According to DFT-PBE, W2GeSiO8 [Pmmm] has a V/N of 10.4 Å3/atom. According to DFT (LDA), NaSnP [P63mc] has a V/N of 24.1 Å3/atom. According to PET-OMat-S+D3(BJ) (machine-learned potential), ordered AlTe0.5Se0.5 [Cm] has a V/N of 27.6 Å3/atom. According to PET-MAD-S 1.6 (machine-learned potential), Ag3Cu3Sn2 [Pmm2] ((100) in-plane biaxial strain of +1.5%) has a V/N of 16.8 Å3/atom. According to DFT (LDA), body-centered cubic tungsten has a V/N of 15.4 Å3/atom. In the lab, it shows a volume of 15.85 Å³/atom (298 K, diffraction). According to DFT-PBEsol, TaMoCN [P3m1] has a V/N of 10.5 Å3/atom. According to DFT-PBE, Na8InHg3Pb4 [P-6m2] (+1.5% biaxial strain in the (0001) plane) has a V/N of 31.2 Å3/atom. According to PBE+D3(BJ), VAsO5 [P-1] (+3% biaxial strain in the (001) plane) has a V/N of 15.9 Å3/atom. In the lab, unstrained VAsO5 (P21/c) shows a volume of 11.92 Å³/atom (298 K, diffraction). According to rev-vdW-DF2, GeSiCSn [R3m] has a V/N of 17.6 Å3/atom. At the DFT-PBEsol level, Sc2LuAlO6 [P-6m2] (+3% [0001] uniaxial strain) shows a V/N of 12.1 Å3/atom. According to SevenNet-l3i5+D3(BJ) (machine-learned potential), Sr2ScBiO6 [P4/mmm] has a V/N of 14.4 Å3/atom. At the DFT-PBEsol level, Ba3Al2Si2 [Immm] ((010) in-plane biaxial strain of +1%) shows a V/N of 30.6 Å3/atom. Experiment gives unstrained Ba3Al2Si2 (Immm) a volume of 29.86 Å³/atom (diffraction). According to DFT-PBE, CsLiNb2O6 [R3] has a V/N of 17.7 Å3/atom. According to DFT-PBEsol, GdCrGe3 [P63/mmc] has a V/N of 17.5 Å3/atom. At the PET-OMAD-S (machine-learned potential) level, BaSrHf2O6 [P4/mmm] ((001) in-plane biaxial strain of -1.5%) shows a V/N of 13.7 Å3/atom. At the DFT-PBE level, ordered Zr0.25Hf0.75Si [Pm] (pressure: 2 GPa) shows a V/N of 17.1 Å3/atom. According to PET-OMat-S (machine-learned potential), TiWIr3Ni3 [Pmm2] has a V/N of 13.4 Å3/atom. At the DFT-r2SCAN level, cubic tungstic oxide ((001) in-plane biaxial strain of +1.6%) shows a V/N of 14.2 Å3/atom. Measurements on unstrained WO3 (P21/c) find a volume of 13.24 Å³/atom (diffraction). According to SevenNet-0+D3(BJ) (machine-learned potential), GaAlAsSb [P3m1] (-1% [1-100] uniaxial strain) has a V/N of 25.6 Å3/atom. According to DFT (LDA), hafnium monosulfide [P63mc] has a V/N of 19.4 Å3/atom. According to DFT (LDA), zirconium ditelluride [P-3m1] ((0001) in-plane biaxial strain of +1%) has a V/N of 28.6 Å3/atom. According to DFT-PBEsol, TiSi3O8 [R-3m] (R3m ordering, 12% unlike pairs) has a V/N of 18.6 Å3/atom. At the PBE+D3(BJ) level, Al4TeSeS2 [P3m1] (+1% uniaxial strain along [11-20]) shows a V/N of 24.4 Å3/atom. According to DFT-PBEsol, elemental silver [R-3m] (pressure: 2 GPa) has a V/N of 16.4 Å3/atom. In experiments on Ag (Fm-3m) at ambient pressure, the volume is 16.87 Å³/atom (diffraction). At the DFT (LDA) level, MnCoAgSn [F-43m] (-0.8% [111] uniaxial strain) shows a V/N of 14.5 Å3/atom. At the MACE-MPA-0 (machine-learned potential) level, chromium diantimonide [Pnn2] shows a V/N of 22.9 Å3/atom. In experiments on CrSb2 (Pnnm), the volume is 22.59 Å³/atom (diffraction). At the DFT-PBEsol level, GdYTe2 [P-6m2] shows a V/N of 28.8 Å3/atom. At the DFT (LDA) level, GaAlSb2 [Ima2] shows a V/N of 28.3 Å3/atom. At the DFT-PBE level, ordered Ti0.5Zr0.5O2 [P-4m2] (pressure: 3 GPa) shows a V/N of 10.7 Å3/atom. According to PET-MAD-S 1.6 (machine-learned potential), Cu6TaNbTe8 [P-42m] has a V/N of 26.5 Å3/atom. According to PET-OMat-S (machine-learned potential), Cd3Mg4O7 [Imm2] (-0.5% [010] uniaxial strain) has a V/N of 14.1 Å3/atom. At the PET-OMat-S (machine-learned potential) level, SnSi3 [P-4m2] shows a V/N of 23.8 Å3/atom.